- PdP2 (C2/c), (100) surface, 5.9 Å film: r²SCAN computed band gap 0.20 eV; vs measured: bulk PdP2 (C2/c): band gap 0.65 eV
- In2Al2S5O (C2), Sn substituting for In, 12.5% Sn: GGA-PBEsol (remark: doubtful: the moment doesn't fit the electron count, so bands are partly filled on this k-mesh) net spin moment of the cell 0.889 μB, largest spin moment on one atom 0.134 μB
- N2 Nb1 Ta1 (P-6m2): LDA (remark: doubtful: it includes the strain energy of another functional's geometry) formation energy -1.79 eV per atom
- As1 B1 (P63/mmc), nanosheet, 2-layer stack: rev-vdW-DF2 mean distance to the nearest neighbour 1.956 Å, height between the outermost atoms 3.713 Å, mean spacing of the layers 3.711 Å
- BaCu2As2 (I4/mmm), Pd substituting for Cu, 1 in 10: GGA-PBEsol substitution energy -0.57 eV
- Ga1 Li2 (Cmcm), Hg-on-Ga substitution (Hg_Ga), substitution level 1/12: r²SCAN density of states within about 0.4 eV of the Fermi level 0.246 states/eV per atom
- Hf2 N5 Zr3 (C2/m), neutral Zr vacancy defect (Vac_Zr) (site 1 of 2), 30-atom host supercell, chemical potentials taken from the elemental phases: r²SCAN+SOC (remark: doubtful: it includes the strain energy of another functional's geometry) formation energy 2.02 eV
- Mo1 Se2, vanadium-on-Mo substitution in a sheet, 14.3% V doping: GGA-PBEsol work function 5.41 eV
- N2 O1 Si1 Ti1 (P1), neutral Si-on-Ti antisite defect (Si_Ti), 30-atom host supercell, chemical potentials taken from the elemental phases: GGA-PBEsol (remark: doubtful: it includes the strain energy of another functional's geometry) formation energy 0.35 eV
- Cd1 S2 Zn1 (R3m): RPBE+D3 computed smallest direct gap 1.551 eV
- Ge5 Si9 (Imm2), P-on-Si substitution (P_Si) (site 5 of 9), 11.1% P doping: GGA-PBEsol lattice constant a 3.926 Å, lattice constant b 3.933 Å, lattice constant c 37.59 Å, mean distance from the doped site to its 4 nearest neighbours 2.332 Å, change in volume per atom -0.998 %
- Al1 Ga1 P1 Sb1(11-20) surface (P3m1), 6.1 Å thick layer: HSE computed band gap 1.03 eV
- Lu1 O14 Sc5 Ta2 (C2): GGA-PBE (remark: doubtful: it includes the strain energy of another functional's geometry) formation energy -3.27 eV per atom
- C2 Ge1 Si3(1 1 0) surface (C2221), 13.6 Å thick layer: HSE06@PBE computed band gap 1.09 eV
- S4 Te1 Zn5(1 0 0) surface (I-4m2), 7.8 Å thick layer: GGA-PBE (remark: doubtful: it includes the strain energy of another functional's geometry) surface energy 0.32 J/m²
- Cr1 Nb1 S4 (Cm), nanosheet, 2-layer stack: PBE+D3(BJ) work function 5.96 eV
- Fe1 Ni1 Si2(0 1 0) surface (Pmn21), 15.9 Å thick layer: GGA-PBEsol (remark: doubtful) surface energy 3.11 J/m²
- schafarzikite-type NiSb2O4, neutral O interstitial (O_i), cell size N_atoms = 28: LDA (remark: not the ground state) net spin moment of the cell 8 μB, largest spin moment on one atom 1.529 μB
- Co1 Mn1 P2, (010) thin film, ~10 Å thick, indexed on the ordered crystal's axes: GGA-PBEsol (remark: doubtful: a missing or small moment may come from starting with too little spin, or none) work function 4.93 eV
- H2 Sr1 (Fm-3m): r²SCAN lattice constant a 5.860 Å, density 2.959 g/cm³, mean distance to the nearest neighbour 2.537 Å, mean distance from H to its 4 nearest neighbours 2.537 Å; vs measured: H2 Sr1 (distorted PbCl2 type, Pnma): density 3.27 g/cm³
- Ta3SbO10 (Pm), Ti substituting for Ta (site 3 of 3), 1 in 6: GGA-PBEsol net spin moment of the cell 1 μB, largest spin moment on one atom 0.212 μB
- Mn2ZnAl (P4/mmm): GGA-PBEsol (remark: doubtful: it includes the strain energy of another functional's geometry) formation energy -0.06 eV per atom
- Zn2SnGeO6 (R3): LDA (remark: doubtful: it includes the strain energy of another functional's geometry) formation energy -1.86 eV per atom
- L10 FePt: GGA-PBE magnetic moment 1.60 μB per atom; vs measured: net moment 1.7 μB/atom
- Cu1 Na1 Se1(1 0 0) surface (P4/nmm), 4.0 Å thick layer: GGA-PBEsol surface energy 0.44 J/m²
- Ag3 P1 S4(1 0 0) surface (Pmn21), 3.8 Å thick layer: GGA-PBEsol ionization energy 5.30 eV
- alpha-quartz GeO2: optB88-vdW (remark: doubtful: it includes the strain energy of another functional's geometry) formation energy -1.71 eV per atom; vs measured: formation enthalpy -551 kJ/mol (hexagonal, 298 K)
- Cd4 Se1 Te3 (Cm): SCAN (remark: doubtful: it includes the strain energy of another functional's geometry) formation energy -0.52 eV per atom
- Al10 Mo1 W1 (P312), neutral Al vacancy defect (Vac_Al) (site 5 of 5), cell size N_atoms = 36: GGA-PBE (remark: doubtful: the average over energy may be far from the value at the Fermi level itself, and can even change the other way) density of states within about 0.4 eV of the Fermi level 0.273 states/eV per atom
- InGa3As4 (P-4m2), neutral In interstitial, 32-atom cell, from the pure elements: MACE-MPA-0 (machine-learned potential) formation energy 2.63 eV
- Ga1 In5 Se4 Te2 (Cm), nanosheet, 2-layer stack: LDA (remark: doubtful) ionization energy 5.53 eV
- C3 Hf2 Zr2 (R3m): PET-MAD-S 1.6 (machine-learned potential) formation energy -0.92 eV per atom